Simulation summary

[optB88-vdW] Po (R-3m), neutral interstitial carbon (C(i)), 32-atom cell, from the pure elements (remark: doubtful: it includes the strain energy of another functional's geometry): E_form = 5.16 eV
[rev-vdW-DF2] MnS2 (P63mc): a-axis lattice constant = 3.296 Å, c = 11.10 Å, mass per unit volume = 3.787 g cm⁻³, mean nearest-neighbour (NN) spacing = 2.321 Å, average spacing between neighboring layers = 5.550 Å [lab value: MnS2 (hauerite (pyrite type), Pa-3): density 3.463 g/cm³ (natural mineral, specific gravity)]
[GGA-PBEsol] NbPd3Zn2(110) (P4/mmm), 8.0 Å film: mean density of states in a window of roughly ±0.2 eV centred on E_F = 0.568 states/eV per atom
[PET-OMAD-S (machine-learned potential)] Ga3PAsSb (Pm), silicon dopant on a gallium site (SiGa) (site 6 of 6), 1 in 12: energy of substitution = 0.77 eV
[GGA-PBEsol] D019 Ni3Sn: mean atomic volume = 12.4 A^3/atom [lab value: volume 12.89 Å³/atom (diffraction)]
[HSE06 hybrid DFT] Cs2KCrBr6 (Fm-3m): maximum local spin moment = 3.022 μB
[GGA-PBEsol] CoB (I41/amd), Fe substituting for Co, 1 in 16: energy of substitution = 0.05 eV
[optB88-vdW] RhIn2 (Fm-3m), (311) surface, 11.4 Å film: theoretical energy gap = 0.00 eV